manganese (Mn) (Fm-3m, No. 225), pressurized to 8 GPa by AM05 (remark: doubtful) => mean atomic volume 10.0 Å³ per atom [measured: Mn (I-43m) at ambient pressure: volume 12.20 Å³/atom (diffraction)]
B3 aluminum phosphide by PBE+D3(BJ) => mean atomic volume 20.3 Å³ per atom
ordered Ga0.2Al0.8P (I-4m2, No. 119) by DFT-PBE => mean atomic volume 20.9 Å³ per atom
Ga5BAs6 (Cm) by DFT-PBE => mean atomic volume 22.0 Å³ per atom
Au2ZnSnTe4 (I-42m) by MACE-MPA-0 (machine-learned potential) => mean atomic volume 32.8 Å³ per atom
V4AgLuO12 (P-1, No. 2) by MACE-MPA-0 (machine-learned potential) => mean atomic volume 15.8 Å³ per atom
Ga3P2As (Imm2, No. 44) by DFT-PBE => mean atomic volume 21.7 Å³ per atom
YTaO4 (P-4m2), at 16 GPa by DFT-PBE => mean atomic volume 10.7 Å³ per atom [measured: YTaO4 (P2/c) at ambient pressure: volume 12.25 Å³/atom (diffraction)]
L12 Pt3Ni (Pm-3m, No. 221) by MEAM (force field) => mean atomic volume 14.1 Å³ per atom
V2Ti5C2N5 (R3m, No. 160), (0001) biaxial strain, ε = -1.5% by DFT-PBE => mean atomic volume 9.3 Å³ per atom
Si6GeC5 (P31m, No. 157), uniaxially strained by -3% along [11-20] by DFT (r2SCAN) => mean atomic volume 11.5 Å³ per atom
SiGe7 (Pmm2) by DFT-PBE => mean atomic volume 23.5 Å³ per atom
diamond-cubic tin, pressurized to 1.5 GPa by GFN1-xTB (tight binding) => mean atomic volume 33.6 Å³ per atom [measured: Sn (Fd-3m) at ambient pressure: volume 34.19 Å³/atom (diffraction)]
ordered Mg0.25Cd0.75O (P3m1, No. 156) by PET-OMat-S (machine-learned potential) => mean atomic volume 15.9 Å³ per atom
Ni6FeMn (P4/mmm, No. 123) by SevenNet-0 (machine-learned potential) => mean atomic volume 11.2 Å³ per atom
ordered Sn0.5Ge0.5Se (R-3m, No. 166), (0001) biaxial strain, ε = +0.5% by PBEsol+SOC => mean atomic volume 23.9 Å³ per atom
ordered GaP0.75As0.25 (Cm, No. 8), uniaxially strained by +1.5% along [010] by GFN1-xTB (tight binding) => mean atomic volume 23.0 Å³ per atom
Ga3Al5N8 (P3m1), P3m1 order with 38% unlike pairs by DFT-PBEsol => mean atomic volume 10.8 Å³ per atom
HfGeSi4N8 (Pm, No. 6), (001) biaxial strain, ε = +1.2% by DFT-PBEsol => mean atomic volume 11.9 Å³ per atom
tin disulfide (SnS2) (Fd-3m, No. 227) by PBE+D3 => mean atomic volume 24.0 Å³ per atom
HfTiV2O8 (Cmm2) by DFT (r2SCAN) => mean atomic volume 10.6 Å³ per atom
δ-tantalum nitride by DFT-PBE => mean atomic volume 10.8 Å³ per atom [measured: TaN (P6/mmm): volume 11.31 Å³/atom (diffraction)]
Ru3Ta3Ge2Si (P-6, No. 174) by DFT-PBE => mean atomic volume 15.4 Å³ per atom
V2Nb3N5 (Amm2, No. 38) by PET-OMat-S (machine-learned potential) => mean atomic volume 10.2 Å³ per atom
ordered PbS0.75Se0.25 (Cmmm, No. 65), (001) biaxial strain, ε = -1.5% by PET-OMat-S (machine-learned potential) => mean atomic volume 27.3 Å³ per atom
rock-salt PbTe (Fm-3m) by DFT-PBEsol => mean atomic volume 33.4 Å³ per atom [measured: volume 33.61 Å³/atom (298 K, diffraction)]
B82 InNi2, pressurized to 8 GPa by MACE-MPA-0 (machine-learned potential) => mean atomic volume 13.4 Å³ per atom [measured: InNi2 (P63/mmc) at ambient pressure: volume 13.56 Å³/atom (diffraction)]
ordered Sn0.25Si0.75 (R3m, No. 160) by RPBE => mean atomic volume 24.7 Å³ per atom
rock-salt YN (Fm-3m) by DFT-PBEsol => mean atomic volume 14.3 Å³ per atom [measured: volume 14.50 Å³/atom (diffraction)]
ordered HgS0.5Te0.5 (R3m, No. 160), uniaxially strained by +1.5% along [11-20] by Stillinger-Weber (force field) => mean atomic volume 29.1 Å³ per atom
tetragonal WSi2 (I4/mmm) by DFT-PBE => mean atomic volume 13.6 Å³ per atom [measured: volume 13.48 Å³/atom (diffraction)]
ordered W0.5Mo0.5S0.25Se1.75 (P3m1, No. 156), (0001) biaxial strain, ε = -0.8% by GFN1-xTB (tight binding) => mean atomic volume 18.8 Å³ per atom